Calculated properties

Formula; Symmetry; observed; Functional; Theoretical bandgap [eV]
TlSbSe2; P-1; TlSbSe2 (monoclinic, P21): band gap = 0.82 eV (single crystal); r2SCAN+rVV10; 1.08
Zn2Sr3As4; C2/m; -; HSE06; 0.00
Hg3BiBr3; P31m; -; HSE06; 1.48
ideal beta-cristobalite GeO2; Fd-3m; GeO2 (rutile, P42/mnm): band gap = 4.68 eV (10 K, optical absorption); HSE06; 5.01
Na2C2O4; P2_1/c; -; HSE06; 5.14
NiKCsAs2; Cmcm; -; HSE06; 1.73
SrICl; P-62m; -; HSE06; 4.82
Pd2CuK2O4; Cm; -; r2SCAN; 0.40
AlMn2NaO6; Cmcm; -; HSE06; 4.20
SnIBr; Pnma; -; HSE06; 3.05
Sr2NI; R-3m; -; HSE06; 2.77
K4Hf3Sn2S10; P-1; -; r2SCAN+rVV10; 1.17
HfBaF6; Cmme; -; HSE06; 9.45
AlLiSbI7; P2_1; -; HSE06; 2.79
HgBaTe2; I4/mcm; -; HSE06; 1.14
CrMnK3O8; R3m; -; HSE06; 2.05
Cs2AgCl4; Cmmm; -; HSE06 with spin-orbit coupling; 0.45
ordered In0.5Al0.5N; I-42d; In0.5Al0.5N (alloy, wurtzite, P63mc): optical gap = 2.56 eV (film, sputtered on sapphire, degenerate n-type 10^20-10^21 cm-3, Burstein-Moss shifted); HSE06; 2.54
MgSn2WO6; R3m; -; HSE06; 2.68
HfNb2Sn; P42/mmc; -; PBE; 0.00
TiCu3LiS4; P-43m; band gap = 2.23 eV (powder, diffuse reflectance); DD-r2SCANH with spin-orbit coupling; 2.74
KCs2As; F-43m; -; HSE06; 1.52
GeP2S; Pmn21; -; r2SCAN+rVV10; 0.89
RuMnO4; I4_1/a; -; r2SCAN+U; 0.11
Li5ScIr2; I-42d; -; r2SCAN; 0.00
NaSO3F·H2O; Cc; -; DD-r2SCANH; 10.85
La2CsBr5; I4/mcm; -; HSE06+D3; 0.78
AuCs2O2Br; Cmcm; -; HSE06; 3.23
Rh2Mn2B; P4/mmm; -; r2SCAN; 0.00
Sr3TeS2; P-3m1; -; DD-r2SCANH with spin-orbit coupling; 2.81
Co2Hf; P6_3/mmc; -; r2SCAN; 0.00
MoSi2P4; P6_3/mmc; -; r2SCAN; 0.86